First-principles data

Crystal, Symmetry, Functional, Result, experiment
Au4 Eu1 Ge2, Cmmm, r2SCAN, max. atomic moment 6.82 Bohr magnetons; J_s 0.00 T; abs(P(E_F)) 0.0 %; min(E_non-FM) − E_FM -3 meV per magnetic atom, -
Mn2OCl2, I-4m2, r2SCAN+U+rVV10, mass per unit volume 3.27 g/cc; ΔE vs. competing phases 107 meV atom⁻¹, -
Ca4NiPt4Ag, Pmmm, r2SCAN, ΔE vs. competing phases 22 meV atom⁻¹, -
Mn1 O7 P2, C2/m, r2SCAN+U, mass per unit volume 2.56 g/cc; ΔE vs. competing phases 87 meV atom⁻¹, -
Co9 Ga8 In2, P4/mmm, r2SCAN, magnetic moment 0.0 Bohr magnetons per atom, -
O3 V2, Ia-3, r2SCAN, formation enthalpy -2.6 eV per atom, "O3 V2 (R-3c): formation enthalpy -1219 kJ/mol (298 K, Kubaschewski thermochemical tables)"
Ni2 Ta1, Fddd, PBE, magnetic moment 0.0 Bohr magnetons per atom, -
F3 Ti1, I41/a, r2SCAN+U, max. atomic moment 0.72 Bohr magnetons; J_s 0.15 T; min(E_non-FM) − E_FM 3 meV per magnetic atom, -